Calculated properties

At the optB86b-vdW level, Ni3TeO6-type ScSbMn₂O₆ (remark: not the ground state) shows a largest spin moment on one atom of 4.436 μB. In experiments on it, the ordered moment is 4.62 μB (for Mn, 4 K, neutron powder diffraction).
At the r²SCAN level, SnPt₃Ge₂ [P6/mmm] shows a lowest optical phonon at the zone centre (negative if imaginary) of -31.55 cm⁻¹.